formula  space group  case  theory  remark  workfunction [eV]  experimental value
NTaW(11-20) surface  P3m1, No. 156  4.6 Å slab  GGA-PBEsol  -  3.87  -
CuHf5Zn4(110) surface  P4/mmm, No. 123  9.2 Å slab  GGA-PBEsol  -  4.33  -
CuPdSr3(010) surface  P21/m, No. 11  8.3 Å slab  r²SCAN  -  2.63  -
In2NiPd(110) surface  Fm-3m, No. 225  6.8 Å slab  HSE  -  4.45  -
Al4CuMo(101) surface  P4/mmm, No. 123  16.9 Å slab  r²SCAN  -  4.36  -
Mo2Si6Ta(110) surface  C2/m, No. 12  8.5 Å slab  BEEF-vdW  -  4.90  -
Bi2NTi6(0001) surface  P-3m1, No. 164  14.4 Å slab  GGA-PBEsol  -  4.00  -
NbTi2SnS8  C2  sheet, 3 layers  r2SCAN+D3(BJ)  -  5.76  -
As2In4PSb(100) surface  I-42m, No. 121  6.1 Å slab  r²SCAN  doubtful  5.04  -
IrSn2(311) surface  Fm-3m, No. 225  7.7 Å slab  r2SCAN+SOC  -  4.65  -
Hf4InMgN2(11-20) surface  P-6m2, No. 187  6.4 Å slab  HSE  -  3.27  -
Pd4Ni2Ge2Si  Amm2  (010) surface, 10.9 Å film  LDA  -  4.91  -
Co2Si2W(100) surface  I4/mmm, No. 139  7.0 Å slab  HSE12s  -  5.05  -
BLaNRh(001) surface  P4/nmm, No. 129  14.9 Å slab  GGA-PBEsol  -  2.02  -
NiPt  -  (001) slab, thickness ≈ 8 Å, Co substituted for the outermost Ni  r²SCAN  -  5.21  -
Cu3Sn  Pm-3m  (111) surface, 4.4 Å film  r2SCAN+SOC  -  4.53  -
HfZr3N2  Amm2  (010) surface, 7.6 Å film  LDA  -  2.87  -
B1 zirconium mononitride(001) surface  -  9.1 Å slab  GGA-PBEsol  -  2.22  ZrN (Fm-3m): work function 3.9 eV
Pt2SrZr  -  (110) slab, ~10 Å thick, indexed on the ordered crystal's axes  GGA-PBEsol  -  3.05  -
Co3GeTi2(10-10) surface  P63/mmc, No. 194  8.3 Å slab  HSE  -  4.02  -
monoclinic VTe2  C2/m  sheet, 1 layer  rVV10  -  4.78  VTe2 (P-3m1): work function 4.7 eV (film, 1 layer, (001) face, 300 K, synchrotron photoemission)
CoHfInIr(110) surface  F-43m, No. 216  6.7 Å slab  HSEsol  doubtful  4.43  -
Co2IrNi(11-20) surface  P-6m2, No. 187  5.2 Å slab  r²SCAN  -  4.65  -
Ag8Cu  -  (001) film, about 11 Å thick ({311} on the underlying cubic axes), with Hg for the outermost Ag  GGA-PBEsol  doubtful  4.37  -
NiRu4(001) surface  Immm, No. 71  19.6 Å slab  v2-sregTM  -  4.50  -
Heusler NbNi2Sn(110) surface  -  6.5 Å slab  r²SCAN  -  4.70  -
Rh2Sb(100) surface  Pnma, No. 62  8.5 Å slab  rev-vdW-DF2  -  4.22  -
Hf2Au3  P4/nmm  (101) surface, 10.2 Å film  LDA  -  4.17  -
CoTa(010) surface  Cmcm, No. 63  8.3 Å slab  GGA-PBEsol  -  3.92  -
VGeSb  -  (100) film, about 7 Å thick (on the ordered crystal's own axes), with Nb for the outermost V  r²SCAN  doubtful  4.29  -
Cu5ScY4(101) surface  P4/mmm, No. 123  13.3 Å slab  HSE  -  3.36  -
Mn2Ni4Zn3(001) surface  C2/m, No. 12  7.4 Å slab  GGA-PBEsol  -  4.28  -